[mTASK] La2SrS2F4 (I4/mmm), Hf_La, 1 out of 10: theoretical largest spacing between adjacent energy levels near the Fermi level = 3.015 eV, theoretical highest occupied to lowest unoccupied eigenvalue gap = 0.000 eV
[PBEsol] PdSc (Cmcm): heat of formation = -0.86 eV/atom [experiment: PdSc (Pm-3m): formation enthalpy = -179 kJ/mol]
[r2SCAN] AlPt3Ca2Ge4 (P-4m2), neutral Ca_i, simulation box of 30 atoms: greatest distance moved by any host atom = 1.308 Å
[r2SCAN] Ag3BaSb2(100) surface (C2/m), film thickness 7.9 Å: work function = 3.46 eV
[BEEF-vdW] Cu2Co3 (Cm), neutral V_Co (site 5 of 6), simulation box of 30 atoms: near-Fermi-level density of states (DOS, window half-width ≈ 0.4 eV) = 1.030 states/eV per atom, spin polarisation near the Fermi level = -68.84 %, total spin moment per cell = 27.46 μB, largest on-site spin moment = 1.678 μB
[rev-vdW-DF2] RuB2 (Pmmn), Mg_Ru, 1 out of 8 (remark: doubtful: it includes the strain energy of another functional's geometry): ΔE_sub = 2.68 eV
[r2SCAN] TiNi (Pnma): near-Fermi-level density of states (DOS, window half-width ≈ 0.4 eV) = 0.865 states/eV per atom
[PET-OMat-S (machine-learned potential)] PtAu2 (I4/mmm), neutral Pt vacancy, 27-atom cell, Au-rich: E_f = 0.61 eV
[HSE03] Pd2ZrSb(10-10) surface (P63/mmc), film thickness 11.5 Å: theoretical band gap = 0.00 eV
[BLYP] AlIn3As2Sb2 (P1), neutral V_In (site 1 of 3), simulation box of 32 atoms (remark: doubtful): total spin moment per cell = 0.216 μB, largest on-site spin moment = 0.027 μB
[PET-OMat-S (machine-learned potential)] Hf5ScC6 (C2/m): min. optical phonon freq. at Γ (imag. as negative) = 129.5 cm⁻¹
[r2SCAN] Fr2AsOF5(100) surface (I4mm), film thickness 12.7 Å (remark: doubtful: the cell isn't fully relaxed): theoretical band gap = 3.90 eV
[HSE06] NiTi4Zr3Si8 (Pm), neutral V_Ti (7-fold site), simulation box of 32 atoms: near-Fermi-level density of states (DOS, window half-width ≈ 0.4 eV) = 0.367 states/eV per atom
[PBEsol] LaBiO4 (C2/c): min. optical phonon freq. at Γ (imag. as negative) = 91.69 cm⁻¹
[optB86b-vdW] MoB, (100) film, about 8 Å thick, with Fe for the outermost Mo: near-Fermi-level density of states (DOS, window half-width ≈ 0.2 eV) = 0.497 states/eV per atom, spin polarisation near the Fermi level = -31.26 %, largest on-site spin moment = 1.850 μB
[r2SCAN] Cu2ZnGeTe4 (I-4), B substituting for Ge, 1 in 4: lattice parameter a = 5.950 Å, unit-cell parameter c = 11.91 Å, mean distance between the dopant and its 4 nearest neighbours = 2.337 Å, ΔV_atom/V_atom = -3.050 %
[rMS-RPBEl] CoFe2Mn2 (I4/mmm): near-Fermi-level density of states (DOS, window half-width ≈ 0.4 eV) = 0.869 states/eV per atom, spin polarisation near the Fermi level = 32.99 %, largest on-site spin moment = 2.689 μB
[LDA] AuAg5Zn6 (Cmmm): near-Fermi-level density of states (DOS, window half-width ≈ 0.4 eV) = 0.238 states/eV per atom
[HSE06] cubic BaSi2, Ni_Si, 1 out of 16: theoretical largest spacing between adjacent energy levels near the Fermi level = 0.239 eV [experiment: undoped BaSi2 (orthorhombic BaSi2 type, Pnma): band gap = 1.3 eV (300 K, indirect)]
[PBEsol] V3Ti5C2N2(010) surface (Cm), film thickness 3.4 Å: surface energy γ = 2.64 J/m²
[r2SCAN] AlLuO3 perovskite(001) surface, film thickness 10.2 Å: average nearest-neighbor distance = 1.941 Å, geometric slab thickness excluding atomic radii = 9.379 Å, shortest interatomic distance = 1.828 Å
[PBEsol] Nb2FeO6 (C2/m): min. optical phonon freq. at Γ (imag. as negative) = -87.33 cm⁻¹
[r2SCAN] SiGe2N4 (P21/m): shortest interatomic distance = 1.726 Å
[PBE0-1/3] Bi6As2SbS11 (Cm), middle pair: theoretical largest spacing between adjacent energy levels near the Fermi level = 2.073 eV, theoretical highest occupied to lowest unoccupied eigenvalue gap = 2.073 eV